Calculated properties

La2Cu2AlInGa4 [Pmm2], -0.75% biaxial strain in the (100) plane
functional: r²SCAN
a: 4.317 Å
cell length b: 4.283 Å
unit cell dimension c: 10.64 Å
ρ_calc: 6.967 g/cm3
mean nearest-neighbour distance: 2.596 Å
shortest center-to-vertex distance in the Ga coordination polyhedron: 2.384 Å

monoclinic NbLaBa2O6 [C2/m, No. 12], +1.5% uniaxial strain along [010]
functional: HSE
a: 10.47 Å
cell length b: 6.166 Å
unit cell dimension c: 6.104 Å
ρ_calc: 6.207 g/cm3
mean nearest-neighbour distance: 2.170 Å
shortest center-to-vertex distance in the Nb coordination polyhedron: 1.991 Å

orthorhombic LaSO [Cmce, No. 64]
functional: r²SCAN
a: 13.25 Å
cell length b: 5.945 Å
unit cell dimension c: 5.939 Å
ρ_calc: 5.309 g/cm3
mean nearest-neighbour distance: 2.289 Å
shortest center-to-vertex distance in the S coordination polyhedron: 2.093 Å
experiment: a = 13.215, b = 5.943, c = 5.938 Å (diffraction, on the paper's own axes)

B19 TiPt [Pmma], -2% biaxial strain in the (100) plane
functional: r²SCAN
a: 4.685 Å
cell length b: 2.708 Å
unit cell dimension c: 4.759 Å
ρ_calc: 13.36 g/cm3
mean nearest-neighbour distance: 2.707 Å
shortest center-to-vertex distance in the Pt coordination polyhedron: 2.707 Å
experiment: TiPt (Pmma): a = 4.592, b = 2.761, c = 4.838 Å (powder, on the paper's own axes)